Calculated properties

r2SCAN predicts that trigonal Cd2Zn2S3Se [P3m1, No. 156] has a cell volume per atom of 23 Å³/atom.
rev-vdW-DF2 predicts that hexagonal W3MoSe8 [P-6m2, No. 187] (+3% axial strain in the [11-20] direction) has a cell volume per atom of 21 Å³/atom.
SevenNet-0 (machine-learned potential) predicts that tetragonal SrFeNO2 [P4/mmm, No. 123] (+2% equibiaxial strain in (001)) has a cell volume per atom of 12 Å³/atom.
PBE+U gives cubic Gd3Pt4Ge4 [I-43m, No. 217] a cell volume per atom of 21 Å³/atom.
GFN1-xTB (tight binding) gives InGa3As4 [P3m1] a cell volume per atom of 24 Å³/atom.
rigid-ion Morse (force field) gives AlSc3O6 [R3] a cell volume per atom of 11 Å³/atom.
PBEsol gives CoPtSi2Ge2 [R-3m] a cell volume per atom of 15 Å³/atom.
PBE+D3(BJ) gives Mn2Sb2Te5 [P-3m1] (-0.75% uniaxial strain along [11-20]) a cell volume per atom of 27 Å³/atom.
r2SCAN gives tetragonal HfZrS4 [P-4m2, No. 115] a cell volume per atom of 21 Å³/atom.
LDA predicts that B2 WMo [Pm-3m, No. 221] has a cell volume per atom of 15 Å³/atom.
PBEsol predicts that Sc3InGa2N6 [C2/m] (C2/m order with 40% unlike pairs) has a cell volume per atom of 11 Å³/atom.
PBEsol predicts that rhombohedral MgZnGaAl3O8 [R3m, No. 160] has a cell volume per atom of 10 Å³/atom.
PET-OMAD-S (machine-learned potential) gives trigonal GaAl2P2As [P3m1, No. 156] a cell volume per atom of 21 Å³/atom.
PBEsol gives NbMnCoGa [F-43m] a cell volume per atom of 13 Å³/atom.
revTPSS predicts that rhombohedral SnPbGe2 [R3m, No. 160] has a cell volume per atom of 31 Å³/atom.
As measured, TaTe2 (C2/m) has a volume of 26.32 Å³/atom (diffraction). PBE+D3(BJ) predicts that orthorhombic TaTe2 [Pnma, No. 62] has a cell volume per atom of 26 Å³/atom.